TaSi5Ge6 (space group P-4m2), at 2 GPa by DFT (PBE) → density of states within about 0.4 eV of the Fermi level 0.317 states/eV per atom
CsCuCl2 (space group Cmcm) by TPSS → theoretical smallest direct gap 2.217 eV
ScInSi2O7 (space group C2/c) by DFT (PBEsol) → hole mass (harmonic mean over directions) 2.622 m_e, energy relative to the C2 order 0.716 meV/atom
La3Ru8B6 (space group Fmmm), +5.4% shear strain between [100] and [001] by DFT (PBE) → density of states within about 0.4 eV of the Fermi level 0.692 states/eV per atom, energy relative to the unstrained cell 9.538 meV/atom, shear stress 4.117 GPa
Cs2AgSbCl6 double perovskite by DFT (PBEsol) → lattice constant a 10.57 Å, density 3.987 g/cm³, mean distance to the nearest neighbour 2.859 Å, shortest distance from Cl to its first shell of neighbours 2.639 Å, longest distance from Cl to its first shell of neighbours 2.644 Å [measured: a = 10.664 Å (single crystal, 213 K, single-crystal X-ray diffraction)]
TiTaNbRu3 (space group Pmm2), external pressure of 4 GPa by r2SCAN meta-GGA → volume 15.1 Å³ per atom
CoRu (space group P2/m) by MACE-MPA-0 (machine-learned potential) → volume 12.5 Å³ per atom
Ti3PtSi4 (space group Pm), under biaxial strain of +1.6% in the (001) plane, other dimensions fixed by DFT-LDA → density of states within about 0.2 eV of the Fermi level 0.665 states/eV per atom
Sc3Ga2AlN6 (space group P3m1) by DFT (PBE) → volume 13.0 Å³ per atom
Tc4Mn3B3 (space group Cmc21) by DFT (PBE) → net magnetic moment 0.00 μB per atom
Ga4PAs3 (space group P-4m2) by DFT (PBEsol) → formation energy -0.33 eV per atom
Ti2TaNbO8 (space group Pm), under biaxial strain of +2.4% in the (100) plane, other dimensions fixed by DFT (PBEsol) → mean distance to the nearest neighbour 1.985 Å, shortest distance from O to its first shell of neighbours 1.945 Å, longest distance from O to its first shell of neighbours 2.168 Å
CoAl3 (space group P4/mmm), +1.6% biaxial strain in the (001) plane by DFT-LDA → volume 13.7 Å³ per atom
Ti3CN2 (space group P-3m1), under biaxial strain of +1.5% in the (0001) plane, other dimensions fixed by DFT (PBE) → density of states within about 0.2 eV of the Fermi level 0.408 states/eV per atom, energy relative to the unstrained cell 8.696 meV/atom, mean in-plane stress, positive in tension 9.219 GPa
half-Heusler ErNiSb (space group F-43m), -0.75% (001) biaxial strain by DFT (PBEsol) → mean Fermi velocity 0.938 10⁵ m/s, largest spin moment on one atom 2.633 μB, energy relative to the unstrained cell 1.490 meV/atom, mean in-plane stress, positive in tension -1.622 GPa
delafossite CuInO2 (space group R-3m), uniaxial strain ε = -2% along [0001] by PET-OMat-S+D3(BJ) (machine-learned potential) (remark: without LO-TO splitting) → highest zone-center phonon frequency 670 cm⁻¹ [measured: unstrained CuInO2 (3-layer polytype, R-3m): highest zone-centre phonon = 678 cm⁻¹ (powder, Raman)]
NbN (space group P63mc) by DFT (PBE) → density of states within about 0.2 eV of the Fermi level 0.292 states/eV per atom, mean Fermi velocity 3.255 10⁵ m/s
ZrSSe (space group P-6m2) by PET-OMat-S (machine-learned potential) (remark: doubtful: it includes the strain energy of another functional's geometry) → formation energy -1.26 eV per atom
CsTlTiF6 (space group P3m1), uniaxial strain ε = -3% along [11-20] by DFT-LDA (remark: doubtful) → hole mass (harmonic mean over directions) 2.529 m_e
ordered W0.5Mo0.5N (space group P-6m2) by WC → density of states within about 0.2 eV of the Fermi level 0.548 states/eV per atom, mean Fermi velocity 6.135 10⁵ m/s
PdNi3Sn2Si2 (space group Pm) by PET-OMat-S (machine-learned potential) → formation energy -0.36 eV per atom
GaTe, 2D form by DFT (PBEsol) → electron affinity 3.82 eV
Sn2Si3 (space group Imm2), +2.25% shear strain between [100] and [001] by DFT (PBE) → theoretical band gap 0.00 eV
YSc5N6 (space group Pmmm), under biaxial strain of +1.6% in the (001) plane, other dimensions fixed by r2SCAN meta-GGA → energy relative to the unstrained cell 8.775 meV/atom, mean in-plane stress, positive in tension 7.533 GPa
La4MgOS6 (space group P63mc), +2% uniaxial strain along [0001] by DFT (PBE) → hole mass (harmonic mean over directions) 0.788 m_e, energy relative to the unstrained cell 2.853 meV/atom, uniaxial stress, positive in tension 2.040 GPa
WPI, sheet, +3% biaxial strain in its plane by MACE-MPA-0 (machine-learned potential) (remark: without LO-TO splitting) → highest zone-center phonon frequency 259 cm⁻¹
LiCaSb (space group P4/nmm) by DFT (PBEsol) (remark: doubtful) → static dielectric constant 19.1
NaCoO2 (space group Pmmn) by optB86b-vdW+U (remark: doubtful: it includes the strain energy of another functional's geometry) → energy relative to the R-3m structure 199.5 meV/atom
PbGeAs2 (space group R3m) by PBEsol+D3(BJ) → density of states within about 0.2 eV of the Fermi level 0.407 states/eV per atom
CdI2-type ZrTe2 by DFT-LDA → volume 27.7 Å³ per atom
Zr2CSi (space group Pmmn) by PET-MAD-S 1.6 (machine-learned potential) → formation energy -0.79 eV per atom
Al2B2N3P (space group Pmm2) by DFT-LDA → formation energy -0.80 eV per atom